Computed values

[rSCAN] NaKRbP (P6_3mc): ΔHf = -0.35 eV atom⁻¹
[PET-MAD-S 1.6 (machine-learned potential)] AlGa3AsSb3 (Pmm2): ΔHf = -0.30 eV atom⁻¹
[HSE] ScCs2O6Cl (Fm-3m): ΔHf = -0.50 eV atom⁻¹
[PET-OMat-S (machine-learned potential)] TaIrRhZn (I-4m2), -0.75% uniaxial strain along [001]: volume = 15.0 Å^3/atom
[MACE-MPA-0 (machine-learned potential)] NiIrMnV (Pmmm), [100] axis strained uniaxially by +2% (remark: without LO-TO splitting): highest phonon wavenumber at q = 0 (without LO–TO splitting) = 251 1/cm
[r²SCAN] Al3Cu3Rh2 (P-62m): mean density of states in a window of roughly ±0.2 eV centred on EF = 0.277 states/eV per atom
[HSE] AlIn3Ca (I4mm), at 2 gigapascals: mean density of states in a window of roughly ±0.2 eV centred on EF = 0.211 states/eV per atom
[DD-RSH-CAM] Al5As4Sb (I-4), [001] axis strained uniaxially by +0.8%: calculated lowest direct bandgap = 2.357 eV
[LDA] TiAuAgCs2S4 (C222), at 1 gigapascals: calculated lowest direct bandgap = 1.672 eV
[HSE] MgCdGe2BiAs3 (P1) (remark: doubtful: it includes the strain energy of another functional's geometry): ΔHf = -0.15 eV atom⁻¹
[PET-MAD-S 1.6 (machine-learned potential)] MoW2TaAs4 (Pmm2): lowest optical phonon frequency at Γ (imaginary shown as negative) = 80.54 1/cm
[HSE] WMoSe2Te2 (P3m1): calculated E_gap = 1.19 eV
[GGA-PBEsol] Cu2Be (I4/mmm): incompressibility = 161 GPa
[PET-OMat-S (machine-learned potential)] Al5Mn (P-62m): lowest optical phonon frequency at Γ (imaginary shown as negative) = 115.0 1/cm
[r²SCAN] Y4Te3S4 (C2/m), shear strain of +2.4% between the [100] and [010] directions: nearest-neighbor distance averaged over all atoms = 2.748 Å, shortest S–X distance (X in the first shell) = 2.676 Å, longest S–X distance (X = first-shell neighbor) = 2.761 Å
[TM] RbCuO2 (Cmcm): volume = 19.2 Å^3/atom [experiment: volume 19.50 Å³/atom (diffraction)]
[GGA-PBEsol] hexagonal diamond Si (P63/mmc): lowest optical phonon frequency at Γ (imaginary shown as negative) = 94.28 1/cm, average lattice thermal conductivity at 300 K = 100.9 W/m·K, lattice thermal conductivity κ⊥ (normal to c) at 300 K = 104.6 W/m·K, κL along the c axis at 300 K = 93.60 W/m·K, mean κ_lat of the monoisotopic crystal at T = 300 K = 105.7 W/m·K [experiment: Si (diamond, Fd-3m): thermal conductivity 1.5 W/(cm K), or 150 W/(m K); Si (fcc, Fd-3m): thermal conductivity 148 W/(m K) (298 K)]
[PET-MAD-S 1.6 (machine-learned potential)] ZnV5 (Cmmm), lattice parameters set to V5Au values (remark: without LO-TO splitting): highest phonon wavenumber at q = 0 (without LO–TO splitting) = 271 1/cm
[PET-OMAD-S (machine-learned potential)] Zn2Cd2MgSr (P-3m1): volume = 22.6 Å^3/atom
[PET-OMat-S (machine-learned potential)] IrRuLa4 (Cmmm): ΔHf = -0.43 eV atom⁻¹
[HSE] Pb2TlKCl6 (R3): calculated lowest direct bandgap = 3.951 eV
[r2SCANh+SOC] InGa5PAs5 (P3m1): volume = 23.1 Å^3/atom
[vdW-DF3-opt1] NbBaNO2 (P4mm): calculated E_gap = 1.00 eV [experiment: NbBaNO2 (alloy, Pm-3m): band gap 1.79 eV (diffuse reflectance)]
[HSE12] MgNaKTe2 (I-4m2): calculated lowest direct bandgap = 2.884 eV
[PET-OMat-S (machine-learned potential)] NiV3 (Pm-3n): ΔHf = -0.16 eV atom⁻¹
[HSE] TiSnO4 (I-4m2), +4.5% biaxial strain in the (001) plane, other dimensions held: calculated lowest direct bandgap = 3.943 eV
[r²SCAN] Ga2ZnPdCa (I-4m2): 300 K lattice-scattering resistivity in the basal plane = 18.77 micro-ohm cm, phonon resistivity ρph parallel to c at T = 300 K = 18.62 micro-ohm cm, electron-phonon coupling constant λ = 0.613, mean free path of electrons at 300 K = 5.781 nm
[GGA-PBEsol] Co2Ti2Dy (I4/mmm), [100] axis strained uniaxially by +1.5%: mean density of states in a window of roughly ±0.2 eV centred on EF = 2.401 states/eV per atom, spin polarization ratio near the Fermi energy = -63.56 %, max. atomic spin moment ms = 4.780 μB, strain energy per atom = 1.553 meV atom⁻¹, longitudinal stress in uniaxial tension (+) or compression (−) = 2.032 GPa
[SevenNet-0 (machine-learned potential)] Sc4Au6LiCu (I4mm): incompressibility = 105 GPa
[OFR2] Ti3C2Ge MAX phase, biaxially strained by +1.6% in the (0001) plane: mean density of states in a window of roughly ±0.4 eV centred on EF = 0.335 states/eV per atom
[DD-r2SCANH] Ba2STe (R3m): calculated lowest direct bandgap = 4.022 eV
[GGA-PBEsol] Mo2RhCo (Pmmm), +2.4% uniaxial strain along [001]: volume = 13.6 Å^3/atom